beta-tin (110), 8.4 Å thick film
functional: PBE
mean distance to the nearest neighbour: 3.013 Å
distance between the film's outermost nuclei: 6.321 Å
shortest distance between two atoms: 3.013 Å

AuCu$_{3}$Sn$_{4}$ (10$\bar{1}$0) (No. 164), 7.2 Å thick film
functional: PBEsol
density of states within about 0.2 eV of the Fermi level: 0.526 states/eV per atom

rock-salt magnesium selenide, neutral $\mathrm{Cu_{i}}$, 54-atom supercell
functional: PBE
computed widest gap near the Fermi level: 1.689 eV
computed gap between filled and empty levels: 0.000 eV
experiment: undoped MgSe (zincblende, F-43m): band gap 4.0 eV

ordered Sn$_{0.5}$Ge$_{0.5}$Se$_{0.5}$Te$_{0.5}$ (No. 160), $\mathrm{Br_{Te}}$, 1 in every 7 substituted
functional: PBE
computed widest gap near the Fermi level: 0.425 eV
computed gap between filled and empty levels: 0.000 eV

In$_{2}$GaP$_{2}$As (No. 156), $\mathrm{Hg_{In}}$ (site 4 of 4), 1 in every 12 substituted
functional: PBEsol
remark: doubtful
net spin moment of the cell: 0.153 μB
largest spin moment on one atom: 0.014 μB

PtAgCuZn (Pmm2), (110) surface, 8.9 Å film
functional: PET-MAD-S 1.6 (machine-learned potential)
surface energy: 1.14 J/m²

ordered chalcopyrite zinc tin phosphide (110), 7.9 Å thick film
functional: MS2
remark: doubtful: it includes the strain energy of another functional's geometry
surface energy: 0.80 J/m²

NbNi$_{3}$ (No. 59), neutral $\mathrm{Vac_{Ni}}$ (site 1 of 2), 32-atom simulation cell, Ni-rich chemical potentials
functional: MACE-MPA-0 (machine-learned potential)
formation energy: 1.72 eV

cotunnite-type SrH2 (Pnma)
functional: optB88-vdW
remark: doubtful: it includes the strain energy of another functional's geometry
formation energy: -0.68 eV per atom
experiment: formation enthalpy -177 kJ/mol (α, PbCl2 type, 298 K)

cesium lead tribromide (100) (No. 140), 15.9 Å thick film
functional: PBE
remark: doubtful: it includes the strain energy of another functional's geometry
surface energy: 0.13 J/m²

ZrSnS$_{4}$ (No. 10), two-dimensional crystal, N = 2 layers
functional: PBE+D3(BJ)
cleavage energy: 0.37 J/m²

In$_{2}$AlP$_{2}$Sb (010) (No. 44), 8.5 Å thick film
functional: PBEsol
computed smallest direct gap: 0.681 eV

δ′-niobium mononitride
functional: PBEsol
volume: 10.4 Å³ per atom
experiment: volume 10.55 Å³/atom (diffraction)

C40 chromium disilicide, $\mathrm{P_{Si}}$, 1 in every 18 substituted
functional: r2SCAN
substitution energy: 0.96 eV

WIr$_{3}$O$_{8}$ (No. 65), neutral $\mathrm{Vac_{O}}$ (site 1 of 3), 24-atom supercell, referenced to the pure elements
functional: PBE
formation energy: 3.29 eV

InBP$_{2}$ (11$\bar{2}$0) (No. 160), 5.4 Å thick film
functional: LDA
ionization energy: 4.51 eV

Ba4TiSn3O12 (Im-3m)
functional: PBE
transverse speed of sound in a polycrystal: 3.716 km/s
elastic Debye temperature: 505.0 K

ordered HfGe$_{0.5}$Si$_{0.5}$O$_{4}$ (No. 82)
functional: PBEsol
static dielectric constant: 16.1

Cr3S4-type tricobalt tetraselenide (001), 5.3 Å thick film
functional: rSCAN
remark: doubtful
work function: 5.25 eV

rhombohedral BiAlO3 (R3c), neutral Al vacancy, 40-atom cell, from the pure elements
functional: PBE+D3
remark: doubtful: it includes the strain energy of another functional's geometry
formation energy: 10.20 eV

LaY$_{2}$TaO$_{7}$ (No. 63)
functional: r2SCAN
remark: doubtful
electron effective mass: 1.71 electron masses

ordered Mg$_{0.5}$Zn$_{0.5}$O (10$\bar{1}$0) (No. 166), 4.3 Å thick film
functional: r2SCAN
electron affinity: 3.00 eV

W$_{2}$NbC$_{3}$ (No. 8)
functional: PBEsol
density of states within about 0.4 eV of the Fermi level: 0.373 states/eV per atom

half-Heusler ScNiSb (110) (No. 216), 19.2 Å thick film
functional: LDA
remark: doubtful: it includes the strain energy of another functional's geometry
surface energy: 1.82 J/m²

IrPd3 (P-3m1)
functional: PET-OMat-S (machine-learned potential)
elastic constant C44: 41.01 GPa
Poisson's ratio (Hill average): 0.358
longitudinal speed of sound in a polycrystal: 4.426 km/s
transverse speed of sound in a polycrystal: 2.083 km/s
elastic Debye temperature: 282.7 K

thortveitite-type indium disilicate
functional: PBEsol
density: 4.981 g/cm³
mean distance to the nearest neighbour: 1.724 Å
lattice constant a: 6.634 Å
lattice constant b: 8.659 Å
lattice constant c: 4.731 Å
β of the conventional cell: 102.6 °
experiment: density 5.112 g/cm³, a = 6.626, b = 8.604, c = 4.707 Å (single crystal, 300 K, single-crystal X-ray diffraction, on the paper's own axes)

MgTe (P63mc)
functional: PET-OMat-S (machine-learned potential)
volume: 34.5 Å³ per atom

GeBi$_{2}$Te$_{4}$, two-dimensional crystal
functional: PBE
lattice constant a: 4.364 Å
height between the outermost atoms: 11.05 Å

ZrSb, slab cut parallel to the (001) plane, thickness ~8 Å, Pb replacing the outermost Sb atoms
functional: PBEsol
work function: 3.89 eV

YTiSi (No. 129)
functional: BLYP
magnetic moment: 0.00 μB per atom

ferroelectric LN (No. 161), neutral $\mathrm{Vac_{Li}}$, 40-atom supercell
functional: r2SCAN
computed widest gap near the Fermi level: 3.710 eV
computed gap between filled and empty levels: 0.000 eV
experiment: undoped LiNbO3 (ferroelectric, congruent, R3c): optical gap 3.94 eV (UV-VIS absorption)

Pt$_{2}$Bi$_{3}$ (No. 194), $\mathrm{Pb_{Bi}}$ (4-fold site), Pb doping level: 16.7%
functional: PBE
density of states within about 0.4 eV of the Fermi level: 0.494 states/eV per atom